First-principles data

- tetragonal AgZnGa6 in #123, fixed MgZnGa6 cell: r2SCAN density of states within about 0.2 eV of the Fermi level 0.349 states/eV per atom
- tetragonal MgNi2Ga in #123: r2SCAN volume 13 Å³ per atom
- Ag3PS4 in I-42m: HSE06 computed band gap 2.2 eV; vs lab value: Ag3PS4 (Pmn21): band gap = 2.43 eV (powder, diffuse reflectance)
- wurtzite cadmium sulphide in #186, under uniaxial strain of -2.25% in the [1-100] direction, other dimensions fixed: HSE06 computed smallest direct gap 2.182 eV, energy relative to the unstrained cell 3.545 meV/atom, uniaxial stress, positive in tension -1.960 GPa; vs lab value: unstrained CdS (wurtzite, P63mc): band gap = 2.5 eV (bulk)
- NiAs-type barium monoxide in #194: WC volume 20 Å³ per atom
- monoclinic LaCu3Ge in #8: PET-OMat-S (machine-learned potential) (remark: without LO-TO splitting) highest zone-center phonon 218 cm⁻¹
- monoclinic RbNaI2O6 in #6: PBEsol density 4.344 g/cm³, mean distance to the nearest neighbour 2.009 Å, lattice constant a 4.437 Å, lattice constant b 6.148 Å, β of the conventional cell 94.29 °, mean distance from the Na site to its 12 nearest neighbours 3.090 Å
- tetragonal RbNa2TaSe4 in #121, external pressure of 2 GPa: PBEsol lowest optical phonon at the zone centre (negative if imaginary) 38.00 cm⁻¹, mean electronic relative permittivity 4.823, long-wavelength refractive index (mean over directions) 2.196, birefringence (extraordinary less ordinary index) 0.001